{"formula": "orthorhombic CN₂OS₂", "sg": "P2₁2₁2₁", "case": "under 4 GPa", "xc": "r²SCAN+D3(BJ)", "cell volume per atom [A^3/atom]": 14.3}
{"formula": "orthorhombic GaAl₂Ag₃Au₃Y₃", "sg": "Imm2", "case": "uniaxial strain ∥ [001]: +1.2%", "xc": "r2SCAN", "cell volume per atom [A^3/atom]": 19.6}
{"formula": "tetragonal Si₅CGe₄", "sg": "I-4m2", "case": "under 12 GPa", "xc": "MACE-MPA-0 (machine-learned potential)", "cell volume per atom [A^3/atom]": 17.2}
{"formula": "In3NAs2", "sg": "P3m1", "xc": "HSE06", "cell volume per atom [A^3/atom]": 23.8}
{"formula": "zinc blende CdS", "case": "uniaxial strain ∥ [001]: -0.5%", "xc": "Stillinger-Weber (force field)", "cell volume per atom [A^3/atom]": 24.8, "lab value": "unstrained CdS (F-43m): volume = 24.81 Å³/atom (diffraction)"}
{"formula": "ZnAlSbS", "sg": "R3m", "xc": "r2SCAN", "cell volume per atom [A^3/atom]": 24.7}
{"formula": "SrZrN2", "sg": "R-3m", "xc": "MACE-MPA-0 (machine-learned potential)", "cell volume per atom [A^3/atom]": 14.7}
{"formula": "orthorhombic Ca₃BaO₄", "sg": "Cmmm", "xc": "rigid-ion Morse (force field)", "cell volume per atom [A^3/atom]": 15.2}
{"formula": "trigonal KCsAsF₆", "sg": "P3m1", "xc": "MS-PBEl", "cell volume per atom [A^3/atom]": 20.6}
{"formula": "tetragonal Ga₂Se₂Te", "sg": "I4₁md", "case": "(100) in-plane biaxial strain of +1.5%", "xc": "MS1", "cell volume per atom [A^3/atom]": 30.4, "lab value": "unstrained Ga2Se2Te (I41md): volume = 28.26 Å³/atom (diffraction)"}
{"formula": "W4C3", "sg": "R3m", "xc": "PET-OMat-S (machine-learned potential)", "cell volume per atom [A^3/atom]": 11.4}
{"formula": "tetragonal Ni₂PdRuGe₂", "sg": "P4mm", "xc": "PBEsol", "cell volume per atom [A^3/atom]": 13.0}
{"formula": "Cs3Bi2Br9", "sg": "P-3m1", "case": "+1.5% biaxial strain in the (0001) plane", "xc": "r2SCAN", "cell volume per atom [A^3/atom]": 40.5, "lab value": "unstrained Cs3Bi2Br9 (P-3m1): volume = 38.79 Å³/atom (diffraction)"}
{"formula": "cubic HfSi", "sg": "F-43m", "xc": "r²SCAN+SOC", "cell volume per atom [A^3/atom]": 27.6, "lab value": "HfSi (Pnma): volume = 16.97 Å³/atom (diffraction)"}
{"formula": "α-Pt₂Si", "xc": "LDA", "cell volume per atom [A^3/atom]": 15.0, "lab value": "volume = 15.49 Å³/atom (diffraction)"}
{"formula": "rhombohedral MnCu₃", "sg": "R-3m", "xc": "PBEsol", "remark": "not the ground state", "cell volume per atom [A^3/atom]": 11.8}
{"formula": "trigonal HfTlCsF₆", "sg": "P312", "xc": "r2SCAN", "cell volume per atom [A^3/atom]": 23.7}
{"formula": "hexagonal CuLuO₂", "sg": "P6₃/mmc", "xc": "optB88-vdW+U", "cell volume per atom [A^3/atom]": 14.7}
{"formula": "VSi3C4", "sg": "Cm", "xc": "MACE-MPA-0 (machine-learned potential)", "cell volume per atom [A^3/atom]": 10.9}
{"formula": "hexagonal Ti₆Ge₂Si", "sg": "P-62m", "xc": "MACE-MPA-0 (machine-learned potential)", "cell volume per atom [A^3/atom]": 16.0}
{"formula": "tetragonal SnPdBaSi₂", "sg": "I4mm", "xc": "LDA", "cell volume per atom [A^3/atom]": 21.3}
{"formula": "zinc blende GaAs", "case": "(110) in-plane biaxial strain of +1%", "xc": "GFN1-xTB (tight binding)", "cell volume per atom [A^3/atom]": 24.4, "lab value": "unstrained GaAs (F-43m): volume = 22.59 Å³/atom (diffraction)"}
{"formula": "Ge5SiN8", "sg": "R-3m", "xc": "LDA", "cell volume per atom [A^3/atom]": 9.5}
{"formula": "Cd2Ga2S5", "sg": "P-3m1", "xc": "BEEF-vdW", "cell volume per atom [A^3/atom]": 22.8}
{"formula": "orthorhombic AuPt", "sg": "Pmmn", "xc": "r2SCAN", "cell volume per atom [A^3/atom]": 16.3}
{"formula": "cubic ZnO", "sg": "F-43m", "case": "uniaxial strain ∥ [001]: +1.5%", "xc": "PBEsol", "cell volume per atom [A^3/atom]": 11.8, "lab value": "unstrained ZnO (P63mc): volume = 11.90 Å³/atom (293 K, diffraction)"}
{"formula": "cubic Cd₃MgS₄", "sg": "P-43m", "xc": "LDA", "cell volume per atom [A^3/atom]": 23.3}
{"formula": "trigonal TaZrSe₃Te", "sg": "P3m1", "case": "under 4 GPa", "xc": "rVV10", "cell volume per atom [A^3/atom]": 23.6}
{"formula": "monoclinic ScO₂", "sg": "C2/m", "case": "uniaxial strain ∥ [100]: +3%", "xc": "BLYP", "cell volume per atom [A^3/atom]": 11.3}
{"formula": "HfSi2Ge3N8", "sg": "C2/m", "xc": "r2SCAN", "cell volume per atom [A^3/atom]": 10.0}
{"formula": "monoclinic CaGe₂P₂", "sg": "C2/m", "xc": "LDA", "cell volume per atom [A^3/atom]": 19.6}
{"formula": "rhombohedral IrLaH₆", "sg": "R-3m", "case": "(11-20) in-plane biaxial strain of -1.2%", "xc": "PBEsol", "cell volume per atom [A^3/atom]": 8.8}